Calculations on a (100)-oriented SrCdGeTe4 surface [P-42m] (film 4.2 angstroms in thickness) with PBEsol+D3 yield an ionization energy of 5.22 eV. Calculations on Mg_Zn (site 1 of 3) in CdZn3O4 [Pm] (1 out of 12) with WC yield a calculated widest gap near the Fermi level of 0.489 eV and a calculated gap between filled and empty levels of 0.489 eV. Experimentally, CdZn3O4 (alloy, P63mc) has a band gap of 2.46 eV (film, near-band-edge luminescence).